crystal & symmetry & observed & theory & average volume per atom [Å³/atom] \\
\hline
CaRu$_2$Se$_5$ & Pca2$_1$, #29 & - & DFT-r2SCAN & 20 \\
LiVTe$_2$ & C2/m, #12 & - & DFT-r2SCAN & 23 \\
BaCaSn2Sb4 & P4/mcc & - & DFT-r2SCAN & 32 \\
Bi2Ge2S5 & R-3m & - & r²SCAN+rVV10 & 25 \\
LiNbFeGa & F-43m, #216 & - & DFT-r2SCAN & 13 \\
Ga$_6$Se & Cmcm, #63 & - & DFT-r2SCAN & 24 \\
Ir$_2$VO$_7$ & C2/c, #15 & - & r²SCAN+rVV10 & 10 \\
Nb$_3$Cr$_2$In & P-1, #2 & - & DFT-r2SCAN & 17 \\
GeTeS & P-3m1, #164 & - & r²SCAN+rVV10 & 24 \\
CsAs$_2$Cl$_7$ & Pnma, #62 & - & DFT-r2SCAN & 32 \\
CuGe$_2$O$_5$ & Pmma, #51 & - & DFT-r2SCAN & 13 \\
Mg$_6$As & Cmcm, #63 & - & DFT-r2SCAN & 23 \\
Cu$_4$MgO$_5$ & I4/m, #87 & - & DFT-r2SCAN & 10 \\
SrAgAl & Imm2 & - & DFT-r2SCAN & 25 \\
LuAl$_3$O$_6$ & Pca2$_1$, #29 & - & DFT-r2SCAN & 10 \\
MgSiO3 & P21 & MgSiO3 (Pbca): volume = 10.41 Å³/atom (diffraction) & SCAN & 14 \\
Ti$_3$CO$_3$ & C2/m, #12 & - & r²SCAN+rVV10 & 11 \\
Nb$_8$C & C2/m, #12 & - & DFT-r2SCAN & 17 \\
Ta2FeB2 & P4/mbm & - & DFT-r2SCAN & 11 \\
Al$_3$NbO$_6$ & C2/m, #12 & - & DFT-r2SCAN & 10 \\
NiCoIr2O6 & P-1 & - & r²SCAN+U & 11 \\
InBS3 & Cc & - & r²SCAN+rVV10 & 20 \\
Ti$_2$NbAl$_2$ & C2/m, #12 & - & DFT-r2SCAN & 16 \\
Y$_2$TaPdS$_6$ & P2$_1$/c, #14 & - & r²SCAN+rVV10 & 20 \\